Computed values

LDA gives MoFeB<sub>2</sub> (molybdenum iron boride) [I4<sub>1</sub>md, no. 109] a D(E) averaged from about 0.2 eV below to about 0.2 eV above E<sub>F</sub> of 0.544 states/eV per atom, a spin polarization near the Fermi level of -31.23 % and a largest on-site spin moment of 1.573 Bohr magnetons. BLYP gives the Ag-Au-Al compound AgAu<sub>4</sub>Al [P-6m2, no. 187] (using the AgAu<sub>4</sub>In cell parameters) a D(E) averaged from about 0.2 eV below to about 0.2 eV above E<sub>F</sub> of 0.338 states/eV per atom. GGA-PBEsol predicts that MgCdSn<sub>2</sub>O<sub>4</sub> (magnesium cadmium tin oxide) [P3m1, no. 156] (using the MgCdZn<sub>2</sub>O<sub>4</sub> cell parameters) has a D(E) averaged from about 0.2 eV below to about 0.2 eV above E<sub>F</sub> of 0.140 states/eV per atom. GGA-PBEsol predicts that the Ni-Pt compound Ni<sub>3</sub>Pt [R-3m, no. 166] (using the Ni<sub>3</sub>Fe cell parameters) has a D(E) averaged from about 0.2 eV below to about 0.2 eV above E<sub>F</sub> of 1.467 states/eV per atom, a ⟨v<sub>F</sub>⟩ of 2.920 10⁵ m/s, a spin polarization near the Fermi level of -71.24 %, a largest on-site spin moment of 0.623 Bohr magnetons, a direction-averaged Drude plasma frequency of 7.232 eV and an unscreened plasma energy in the basal plane of 7.588 eV. GGA-PBE gives B2 RuAl [Pm-3m, no. 221] (+2.4% biaxial strain parallel to (001)) a D(E) averaged from about 0.2 eV below to about 0.2 eV above E<sub>F</sub> of 0.813 states/eV per atom, a ⟨v<sub>F</sub>⟩ of 5.398 10⁵ m/s, a strain energy per atom of 15.28 meV per atom and an average in-plane normal stress (+ tensile, − compressive) of 7.307 GPa. SCAN predicts that ScTiAl<sub>2</sub>O<sub>6</sub> (scandium titanium aluminum oxide) [R3, no. 146] has a D(E) averaged from about 0.2 eV below to about 0.2 eV above E<sub>F</sub> of 0.441 states/eV per atom, a spin polarization near the Fermi level of 100 % and a largest on-site spin moment of 0.885 Bohr magnetons. GGA-PBEsol predicts that ZrSi<sub>2</sub>CGe<sub>2</sub> [P3m1, no. 156] has a D(E) averaged from about 0.2 eV below to about 0.2 eV above E<sub>F</sub> of 0.471 states/eV per atom. SCAN predicts that the Lu-Cu-Sn compound LuCuSn [P6<sub>3</sub>mc, no. 186] (+0.8% biaxial strain parallel to (10-10)) has a D(E) averaged from about 0.2 eV below to about 0.2 eV above E<sub>F</sub> of 0.136 states/eV per atom. When MnPd2Sb (Fm-3m) is measured, the ordered moment is 4.4 μB (for Mn, magnetic and neutron diffraction study). LDA predicts that Heusler MnPd<sub>2</sub>Sb [Fm-3m, no. 225] has a D(E) averaged from about 0.2 eV below to about 0.2 eV above E<sub>F</sub> of 0.453 states/eV per atom, a ⟨v<sub>F</sub>⟩ of 5.210 10⁵ m/s, a spin polarization near the Fermi level of -16.46 % and a largest on-site spin moment of 3.855 Bohr magnetons. optB88-vdW gives the La-Fe-Pb compound LaFe<sub>3</sub>Pb<sub>2</sub> [P6/mmm, no. 191] (at a pressure of 3 GPa) a D(E) averaged from about 0.2 eV below to about 0.2 eV above E<sub>F</sub> of 0.917 states/eV per atom, a spin polarization near the Fermi level of -17.16 % and a largest on-site spin moment of 2.292 Bohr magnetons. GGA-PBE predicts that Mg4PbP2Bi2 [P4/mmm] has a D(E) averaged from about 0.2 eV below to about 0.2 eV above E<sub>F</sub> of 0.595 states/eV per atom. TPSS predicts that TaNbP<sub>2</sub> (tantalum niobium phosphide) [P-6m2, no. 187] has a D(E) averaged from about 0.2 eV below to about 0.2 eV above E<sub>F</sub> of 0.156 states/eV per atom and a ⟨v<sub>F</sub>⟩ of 3.968 10⁵ m/s. r²SCAN predicts that RbScRu2O6 [I-42m] has a D(E) averaged from about 0.2 eV below to about 0.2 eV above E<sub>F</sub> of 0.523 states/eV per atom. GGA-PBE gives the Fe-Co-Pt compound FeCo<sub>6</sub>Pt [P4/mmm, no. 123] (-0.75% biaxial strain parallel to (110)) a D(E) averaged from about 0.2 eV below to about 0.2 eV above E<sub>F</sub> of 1.154 states/eV per atom, a spin polarization near the Fermi level of -65.08 % and a largest on-site spin moment of 2.547 Bohr magnetons. GGA-PBE predicts that Sn<sub>3</sub>Zn<sub>3</sub>As<sub>4</sub> (tin zinc arsenide) [P-42m, no. 111] (at a pressure of 2 GPa) (remark: doubtful) has a D(E) averaged from about 0.2 eV below to about 0.2 eV above E<sub>F</sub> of 0.255 states/eV per atom. RPBE gives SrLaCuO<sub>4</sub> (strontium lanthanum copper oxide) [I4mm, no. 107] (+3% biaxial strain parallel to (001)) a D(E) averaged from about 0.2 eV below to about 0.2 eV above E<sub>F</sub> of 0.231 states/eV per atom. WC gives PdCoSi<sub>2</sub> (palladium cobalt silicide) [P2<sub>1</sub>/m, no. 11] a D(E) averaged from about 0.2 eV below to about 0.2 eV above E<sub>F</sub> of 0.318 states/eV per atom. GGA-PBE predicts that ScGaAl<sub>2</sub>Sb<sub>4</sub> (scandium gallium aluminum antimonide) [P4/mmm, no. 123] has a D(E) averaged from about 0.2 eV below to about 0.2 eV above E<sub>F</sub> of 0.504 states/eV per atom. WC predicts that TiMoVN<sub>3</sub> (titanium molybdenum vanadium nitride) [Imm2, no. 44] has a D(E) averaged from about 0.2 eV below to about 0.2 eV above E<sub>F</sub> of 0.628 states/eV per atom. LDA (VWN) predicts that TaWS<sub>2</sub>Se<sub>2</sub> [P3m1, no. 156] has a D(E) averaged from about 0.2 eV below to about 0.2 eV above E<sub>F</sub> of 0.440 states/eV per atom. GGA-PBEsol gives WNb [Cmmm] (on the lattice of WMo) a D(E) averaged from about 0.2 eV below to about 0.2 eV above E<sub>F</sub> of 0.516 states/eV per atom and a ⟨v<sub>F</sub>⟩ of 8.719 10⁵ m/s. GGA-PBE predicts that the Fe-Pt-Ni compound FePtNi<sub>6</sub> [P4/mmm, no. 123] has a D(E) averaged from about 0.2 eV below to about 0.2 eV above E<sub>F</sub> of 1.264 states/eV per atom, a spin polarization near the Fermi level of -67.02 % and a largest on-site spin moment of 2.872 Bohr magnetons. GGA-PBEsol gives CoPt2Ni [P3m1] (+1.5% biaxial strain in the (0001) plane) a D(E) averaged from about 0.2 eV below to about 0.2 eV above E<sub>F</sub> of 1.178 states/eV per atom, a ⟨v<sub>F</sub>⟩ of 3.068 10⁵ m/s, a spin polarization near the Fermi level of -64.68 %, a largest on-site spin moment of 1.942 Bohr magnetons, a strain energy per atom of 8.015 meV per atom and an average in-plane normal stress (+ tensile, − compressive) of 6.273 GPa. GGA-PBE gives rock-salt ScN [Fm-3m] (-2% biaxial strain in the (001) plane) a D(E) averaged from about 0.2 eV below to about 0.2 eV above E<sub>F</sub> of 0.028 states/eV per atom, a strain energy per atom of 14.00 meV per atom and an average in-plane normal stress (+ tensile, − compressive) of -10.00 GPa.